Crystal  Space group  Case  measured  Functional  Remark  Result
Sb6TeSe5  P3m1  on the lattice of Bi6TeSe5  -  PBE+D3(BJ)  doubtful: the gap is so narrow that the bands may be crossed or inverted  computed E_g (direct) 0.195 eV
tantalum(IV) telluride  -  two-dimensional crystal  -  PET-OMat-S (machine-learned potential)  without LO-TO splitting  highest phonon wavenumber at q = 0 (without LO–TO splitting) 218 cm-1
GaAl2N3  Immm  +0.8% uniaxial strain along [100]  -  DFT-r2SCAN  doubtful  directional harmonic mean hole mass ⟨1/m_h*⟩⁻¹ 0.741 m0
lead zirconate titanate 50/50  Pmm2, #25  -  -  DFT-PBEsol  -  E_f -2.48 eV/atom
Al3 Ga1 Se6  R-3, #148  -  -  vdW-DF-cx  -  computed E_g (direct) 0.313 eV
La2 Ni1 O6 Ti1  P4/mmm, #123  -  -  DFT-PBEsol  -  magnetic moment per atom 0.03 μB per atom
NbMoCN  P3m1  +2.4% biaxial strain in the (0001) plane  -  DFT-PBE  -  average volume per atom 11.2 Å³/atom
Sr2PbSnO6  I4/m  -  -  DFT-PBEsol  doubtful  directional harmonic mean hole mass ⟨1/m_h*⟩⁻¹ 2.481 m0
O1 Ta6  C2/m, #12  -3% biaxial strain in the (001) plane, other dimensions held  -  DFT-PBEsol  -  average distance from each atom to its closest neighbor 2.125 Å; minimum first-shell distance around Ta 2.025 Å; maximum first-shell Ta–neighbour separation r_max 2.200 Å
hcp Co  P63/mmc  -1.5% biaxial strain in the (0001) plane  unstrained Co (P63/mmc): ordered moment = 1.71 μB (powder, for Co)  DFT-PBE  -  density of states within about 0.2 eV of the Fermi energy 0.901 states/eV per atom; mean Fermi speed 3.398 10⁵ m/s; spin polarization near the Fermi level -66.26 %; highest spin magnetic moment among all atomic sites 1.583 Bohr magnetons; strain energy per atom 7.873 meV atom⁻¹; mean in-plane normal stress in the tension-positive convention -7.833 GPa
Nb1 O10 Sb2 Ta1  Pm, #6  -  -  DFT-PBEsol  -  unit cell dimension a 6.751 Å; lattice parameter b 3.824 Å; lattice constant c 7.752 Å; crystallographic density D_x 5.860 g/cc; average distance from each atom to its closest neighbor 1.930 Å; angle β between the conventional lattice vectors a and c 106.4 deg
Na2 Nb1 O6 Ta1  P4/m, #83  -  -  DFT-PBE  doubtful  effective mass of electrons 0.43 m0
C4 Nb1 Si3  P3m1, #156  -  -  PET-OMAD-S (machine-learned potential)  -  E_f -0.10 eV/atom
zirconium(IV) selenide  -  two-dimensional crystal, +6% uniaxial strain in its plane, at right angles to a shortest lattice vector  -  HSE06@PBE  -  CBM depth below vacuum 4.67 eV
Co1 Fe3 Ni4 Pt4  Pmm2, #25  +2% uniaxial strain along [100]  -  TPSS  -  magnetic moment per atom 1.27 μB per atom
N3 Nb2 V1  P-3m1, #164  on the lattice of TiNb2N3  -  DFT-PBEsol  -  density of states within about 0.4 eV of the Fermi energy 0.669 states/eV per atom; highest spin magnetic moment among all atomic sites 0.000 Bohr magnetons
PbSrTi2O6  Amm2  -  -  DFT-PBEsol  -  E_f -2.85 eV/atom
Ir1 La1 O6 Sr2  R-3, #148  on the lattice of Ba2LaIrO6  -  DFT-PBE  -  average distance from each atom to its closest neighbor 2.173 Å; mean distance d_avg of the 12 nearest atoms from the Sr site 3.069 Å
Au2 Cl3 P3 Ta2  Amm2, #38  -  -  MACE-MPA-0 (machine-learned potential)  -  shear modulus (VRH average) 22.04 GPa; Young's modulus (Voigt–Reuss–Hill average) 58.68 GPa
C2 In2 K1 Tl1  P-6m2, #187  -  -  PET-MAD-S 1.6 (machine-learned potential)  -  softest optical mode frequency at q = 0 (negative if unstable) 33.85 cm-1
Ag1 Hg1 I2  P3m1, #156  -  -  DFT-PBEsol  -  E_f -0.18 eV/atom
S1 Se1 W1  P3m1, #156  +2.4% biaxial strain in the (0001) plane, other dimensions held  S1 Se1 W1 (alloy, P63/mmc): optical gap = 1.77 eV (1 layer, micro-photoluminescence peak)  WC  -  computed E_g (direct) 0.985 eV
C1 Hf1 Si1 Sn1  P3m1, #156  on the lattice of GeSiCSn  -  DFT-PBE  -  D(E_F) 0.667 states/eV per atom
orthorhombic holmium orthocobaltite  -  -  -  PBE+U  -  E_f -2.67 eV/atom
BiSbSeTe2  -  sheet  -  DFT-PBE  -  directional harmonic mean hole mass ⟨1/m_h*⟩⁻¹ 0.321 m0
Ge1 N4 Si2  P21/m, #11  +1% uniaxial strain along [100]  -  PET-OMat-S (machine-learned potential)  -  average volume per atom 11.3 Å³/atom
GST225  Cm, #8  -  -  PET-OMat-S (machine-learned potential)  -  average volume per atom 32.3 Å³/atom
Li1 P1 S3  C2/m, #12  -1% uniaxial strain along [010]  -  DFT-PBEsol  -  computed E_g (direct) 2.041 eV
La3 Si2  P4/mbm, #127  -1% biaxial strain in the (110) plane  -  DFT-PBE  -  computed energy gap 0.00 eV
Ga1 Mo4 Te8  F-43m, #216  +1% biaxial strain in the (001) plane  -  DFT-PBE  doubtful: the average over energy may be far from the value at the Fermi level itself, and can even change the other way  density of states within about 0.4 eV of the Fermi energy 0.391 states/eV per atom; spin polarization near the Fermi level -24.69 %
Rh1 Ru1  R-3m, #166  -  -  DFT-PBE  -  density of states within about 0.2 eV of the Fermi energy 1.076 states/eV per atom; mean Fermi speed 5.985 10⁵ m/s
Al1 Fe2 La1 O6  R3, #146  -  -  DFT-PBE  -  highest spin magnetic moment among all atomic sites 3.427 Bohr magnetons